{"compound": "Mg3ICl5", "space_group": "P31m", "method": "r2SCAN+D3(BJ)", "a-axis lattice constant [Å]": 6.404, "cell length c [Å]": 6.278}
{"compound": "Ti2AlC MAX phase", "space_group": "P63/mmc", "system": "(11-20)-oriented surface, film 7.7 angstroms in thickness", "method": "WC", "WF [eV]": 2.83}
{"compound": "hcp Hf", "space_group": "P63/mmc", "system": "(10-10)-oriented surface, film 5.5 angstroms in thickness", "method": "PBE", "electronic density of states near the Fermi level (within about 0.2 eV) [states/eV per atom]": 1.480}
{"compound": "stannite Cu2HgSiTe4", "system": "B substituting for Si, 1 of 4 replaced", "method": "r2SCAN", "a-axis lattice constant [Å]": 6.095, "cell length c [Å]": 11.77, "⟨d⟩ from the doped site to its 4 NNs [Å]": 2.318, "relative change in volume per atom [%]": -2.522}
{"compound": "GaSb", "method": "PBE", "a-axis lattice constant [Å]": 6.215, "mass density [g/cm^3]": 5.299, "mean nearest-neighbour (NN) spacing [Å]": 2.691, "smallest interatomic separation [Å]": 2.691, "measured": "a = 6.096 Å (zincblende, 298 K), density 5.61 g/cm³ (300 K)"}
{"compound": "ZrO2", "space_group": "P42/nmc", "system": "(100)-oriented surface, film 7.2 angstroms in thickness", "method": "LDA", "remark": "doubtful: it includes the strain energy of another functional's geometry", "surface energy σ [J/m²]": 1.63, "measured": "ZrO2 (tetragonal, P42/nmc): mean surface energy 0.9 J/m² (nanostructure, surface enthalpy, nanocrystalline samples, area from XRD crystallite size, oxide melt solution calorimetry)"}
{"compound": "Mg2ZnO3", "space_group": "Immm", "system": "(001)-oriented surface, film 13.6 angstroms in thickness", "method": "HSE06", "calculated band gap Eg [eV]": 2.87}
{"compound": "HfSnS2Te2", "space_group": "P3m1", "system": "(0001) biaxial strain, ε∥ = -0.5%", "method": "r2SCAN+rVV10", "electronic density of states near the Fermi level (within about 0.4 eV) [states/eV per atom]": 0.247}
{"compound": "orthorhombic PdGe", "system": "(001)-oriented surface, film 12.4 angstroms in thickness", "method": "r2SCAN", "electronic density of states near the Fermi level (within about 0.2 eV) [states/eV per atom]": 0.411}
{"compound": "ScSbSe2Te", "space_group": "R3m", "method": "PBE+D3(BJ)", "calculated lowest direct band-gap energy E_dir [eV]": 0.622}
{"compound": "RuCoSi2", "space_group": "P21", "system": "(100)-oriented surface, film 13.8 angstroms in thickness", "method": "r2SCAN", "remark": "doubtful: it includes the strain energy of another functional's geometry", "surface energy σ [J/m²]": 2.73}
{"compound": "chalcopyrite AgGaSe2", "space_group": "I-42d", "system": "(110)-oriented surface, film 4.3 angstroms in thickness", "method": "AM05", "ionisation energy [eV]": 5.96}
{"compound": "LaY2LuO6", "space_group": "Pm", "method": "PBEsol", "a-axis lattice constant [Å]": 5.808, "lattice parameter b [Å]": 3.662, "cell length c [Å]": 6.465}
{"compound": "LiCaAlF6", "space_group": "P312", "system": "(11-20) surface, 5.0 Å film", "method": "PBE+D3", "calculated lowest direct band-gap energy E_dir [eV]": 6.221, "measured": "bulk LiCaAlF6 (Li2ZrF6 type, P-31c): band gap 12.65 eV"}
{"compound": "HgMg4ZnS4Se2", "space_group": "Cm", "system": "Bi substituting for S (site 1 of 4), 1 of 8 replaced", "method": "PBE+U", "total magnetic moment per cell [Bohr magnetons]": 0.998, "maximum site-projected spin moment [Bohr magnetons]": 0.322}
{"compound": "PtPdSi2", "space_group": "P21/m", "method": "PBE", "lowest optical phonon frequency at Γ (imaginary shown as negative) [1/cm]": 56.34}
{"compound": "Mg2Mn2N", "space_group": "Cmmm", "system": "Cd substituting for Mn (12-fold site), 1 of 12 replaced", "method": "PBE", "a-axis lattice constant [Å]": 6.168, "lattice parameter b [Å]": 6.195, "cell length c [Å]": 3.768, "⟨d⟩ from the doped site to its 12 NNs [Å]": 2.988, "relative change in volume per atom [%]": 1.196}
{"compound": "B6P", "space_group": "R-3m", "system": "neutral B monovacancy (next to 6 B), supercell of 28 atoms, under phosphorus-rich conditions", "method": "PBE+D3(BJ)", "remark": "doubtful: it includes the strain energy of another functional's geometry", "formation energy E_f [eV]": 4.74}
{"compound": "YAl2N3", "space_group": "Cmc21", "system": "(110)-oriented surface, film 10.0 angstroms in thickness", "method": "PET-OMat-S (machine-learned potential)", "surface energy σ [J/m²]": 1.56}
{"compound": "pyrite-type MgF2", "system": "(001)-oriented surface, film 9.9 angstroms in thickness", "method": "PBE", "ionisation energy [eV]": 8.18}
{"compound": "t-Te", "system": "(0001)-oriented surface, film 4.0 angstroms in thickness", "method": "PBEsol", "WF [eV]": 4.16, "measured": "Te (P3121): work function 4.7 eV (polycrystal, preferred literature value)"}
{"compound": "NiPt", "space_group": "R-3m", "system": "(10-10)-oriented surface, film 4.7 angstroms in thickness", "method": "MEAM (force field)", "surface energy σ [J/m²]": 1.91}
{"compound": "Co3NiSi8", "space_group": "Pmmm", "method": "r2SCAN", "electronic density of states near the Fermi level (within about 0.4 eV) [states/eV per atom]": 0.242}
{"compound": "IrSbS", "space_group": "Pmn21", "system": "(100) surface, 5.8 Å film", "method": "LDA", "mean nearest-neighbour (NN) spacing [Å]": 2.336, "z_max − z_min of the slab's atomic positions [Å]": 3.850, "smallest interatomic separation [Å]": 2.199}
{"compound": "Na4SeS5", "space_group": "Cm", "method": "r2SCAN+rVV10", "E_f [eV atom⁻¹]": -0.87}
{"compound": "ScZn3", "space_group": "P63/mmc", "system": "Hf substituting for Sc, doped with 25% hafnium", "method": "AM05", "electronic density of states near the Fermi level (within about 0.4 eV) [states/eV per atom]": 0.442}
{"compound": "HfZrO4", "space_group": "P21/m", "system": "(010)-oriented surface, film 3.6 angstroms in thickness", "method": "PBEsol", "ionisation energy [eV]": 6.14}
{"compound": "wurtzite CdS", "space_group": "P63mc", "method": "PW91", "calculated band gap Eg [eV]": 1.17, "measured": "band gap 2.4 eV (295 K)"}
{"compound": "Ca2PdCd", "space_group": "Amm2", "method": "revPBE", "remark": "doubtful: it includes the strain energy of another functional's geometry", "E_f [eV atom⁻¹]": -0.49}
{"compound": "WMoSe4", "space_group": "Cc", "system": "isolated sheet, layer count 1", "method": "PBE+D3(BJ)", "cleavage energy Ecl [J/m²]": 0.56}
{"compound": "α-quartz GeO2", "space_group": "P3221", "method": "PBE+D3(BJ)", "mean atomic volume [Å3/atom]": 13.5, "measured": "volume 13.53 Å³/atom (diffraction)"}
{"compound": "Hf4Se3S5", "space_group": "Cm", "method": "LDA", "calculated lowest direct band-gap energy E_dir [eV]": 0.662}